First-principles data

CrP<sub>4</sub> (#15) / OFR2 / formation energy: -0.31 eV atom⁻¹
chalcopyrite CdSiAs<sub>2</sub> (#122) / r²SCAN+D3 / formation energy: -0.20 eV atom⁻¹ [experiment: formation enthalpy -74.5 kJ/mol]
zircon-type YCrO<sub>4</sub> / PBE0 / formation energy: -2.60 eV atom⁻¹
LaCu2 (P6/mmm) / revTPSS / formation energy: -0.11 eV atom⁻¹
CdI2-type GeI2 (P-3m1) / MS2 / formation energy: -0.26 eV atom⁻¹ [experiment: formation enthalpy -0.2689 eV/atom (powder, 298 K, solution calorimetry)]
filled skutterudite Ru4PrP12 / SCAN / formation energy: -0.74 eV atom⁻¹
Ni3S4 (Fd-3m) / optB88-vdW / formation energy: -0.46 eV atom⁻¹ [experiment: formation enthalpy -301.11 kJ/mol, or -0.44583 eV/atom (298 K)]
α-Li2IrO3 (C2/m) / B3LYP / formation energy: -1.60 eV atom⁻¹
monoclinic Bi<sub>2</sub>O<sub>3</sub> / PET-OMat (a learned potential that was trained on PBE), at its own relaxed structure and not DFT's / formation energy: -1.20 eV atom⁻¹ [experiment: formation enthalpy -573.9 kJ/mol]
B1 MnO / DFT (LDA) / formation energy: -1.19 eV atom⁻¹ [experiment: formation enthalpy -96.5 kcal/mol (291 K)]
Ni2TiIn (Fm-3m) / BLYP / formation energy: -0.29 eV atom⁻¹ [experiment: formation enthalpy -114 kJ/mol, or -0.295 eV per atom (by high-temperature direct reaction calorimetry)]
orthorhombic YF<sub>3</sub> / MACE-MPA-0 (a learned potential that was trained on PBE), at its own relaxed structure and not DFT's / formation energy: -4.08 eV atom⁻¹ [experiment: formation enthalpy -1718 kJ/mol, or -4.452 eV per atom (at 298 K)]